{"formula": "hcp Co", "sg": "P63/mmc", "xc": "r2SCAN meta-GGA", "volume [Å³ per atom]": 10.6, "experiment": "volume 11.07 Å³/atom (diffraction)"}